EAM (force field) run on AlCo3 (Fm-3m), (110) surface, 7.9 Å thick finished: specific surface energy = 2.41 J/m²
vdW-DF-cx run on ZrCoSi (Pnma), (100) surface, 12.8 Å film finished: work function Φ = 4.51 eV
DFT (PBEsol) run on GaAl3InIrNd (Fmmm) (remark: not the ground state) finished: crystal density = 7.495 g/cc, mean distance to the closest neighbouring atom = 2.693 Å, a-axis length = 8.756 Å, unit-cell parameter b = 8.762 Å, c = 13.91 Å, average distance d_avg from Ga to the 3 nearest atoms = 2.606 Å
DFT-LDA run on ordered Cs1.5K0.5S (P-4m2) finished: volume = 38.4 Å3/atom
HISS run on LaPd2Ga (P63/mmc) finished: DOS within ~0.2 eV of E_F = 0.413 states/eV per atom
DFT-LDA run on Al9WNbTi (Cm), neutral V_Al defect (next to 8 Al, 3 Ti and 1 W), supercell of 36 atoms finished: DOS within ~0.4 eV of E_F = 0.337 states/eV per atom
r2SCAN meta-GGA run on stannite SnHgCu2Te4, W_Cu defect, on 1 of 8 sublattice sites finished: a-axis length = 6.277 Å, c = 12.56 Å, average nearest-neighbor distance at the 4-coordinate dopant site = 2.597 Å, change in cell volume per atom = 2.154 %
HSE06 hybrid DFT run on MnCr2 (P-3m1), (10-10) surface, 10.2 Å thick finished: calculated band gap E_g = 0.00 eV
DFT (PBEsol) run on MgZn3O4 (Pmc21) finished: calculated maximum gap around the Fermi energy = 1.206 eV, calculated HOMO-LUMO gap = 1.206 eV [observed: Mg0.25Zn0.75O (alloy, wurtzite, P63mc): band gap 3.8 eV (film, 300 K, optical absorption)]
r2SCAN meta-GGA run on AgLaSrSTe2 (Cmcm) finished: ΔE_f = -1.63 eV atom⁻¹
DFT (PBEsol) run on PdBaO3 (C2/m) (remark: doubtful) finished: harmonic average of the effective mass of holes over crystal directions = 2.256 m_e
DFT (PBEsol) run on Al4MoTi (Imma), (110) surface, 8.2 Å thick finished: work function Φ = 4.30 eV
HSE06 hybrid DFT run on δ-Pd2Al3 (P-3m1), Zr substituting for Al (6-fold site), 3.7% Zr finished: DOS within ~0.4 eV of E_F = 0.206 states/eV per atom
DFT (PBEsol) run on Ga2CoIr2CrTi2 (P-4m2), Cu_Cr defect, on 1 of 4 sublattice sites (remark: doubtful) finished: DOS within ~0.4 eV of E_F = 0.529 states/eV per atom, spin polarisation near the Fermi level = 5.48 %, net spin magnetisation per cell = 6.409 Bohr magnetons, largest on-site spin moment = 2.820 Bohr magnetons
optB86b-vdW run on IrCr3V4 (P4/mmm), Hf_V defect, on 1 of 16 sublattice sites finished: DOS within ~0.4 eV of E_F = 0.662 states/eV per atom
r2SCAN meta-GGA run on CrW4V5 (P4/mmm), (101) surface, 11.8 Å thick finished: specific surface energy = 3.49 J/m²
DFT (PBEsol) run on Zn3Au4Y (R-3m), (10-10) surface, 5.1 Å thick finished: DOS within ~0.2 eV of E_F = 0.480 states/eV per atom
r2SCAN meta-GGA run on BiPd7Te2 (I4/mmm), (100) surface, 6.5 Å thick finished: specific surface energy = 0.68 J/m²
HSE06 hybrid DFT run on In3S4 (I41/amd) finished: DOS within ~0.4 eV of E_F = 0.296 states/eV per atom
rSCAN run on HfSiO4 (I41/amd) finished: calculated band gap E_g = 6.00 eV [observed: HfSiO4 (amorphous): band gap 6.0 eV]
DFT-LDA run on CaF2 (Fm-3m), (311) surface, 9.8 Å thick (remark: doubtful: it includes the strain energy of another functional's geometry) finished: specific surface energy = 1.16 J/m² [observed: CaF2 (fluorite, Fm-3m): surface energy 0.45 J/m² (controlled cleavage)]
r2SCAN meta-GGA run on ordered Mo0.5W0.5SiGe (Cmmm) finished: DOS within ~0.4 eV of E_F = 0.147 states/eV per atom, ΔH_mix relative to MoSiGe (Cmmm) and WSiGe (Cmmm) = 0.840 meV/atom
r2SCAN+rVV10 run on V2MoGe6 (C222) finished: DOS within ~0.4 eV of E_F = 0.454 states/eV per atom
r2SCAN meta-GGA run on Co2NiGa3 (P4/mmm), Fe substituting for Co, 1 in 8 finished: energy of substitution = 0.60 eV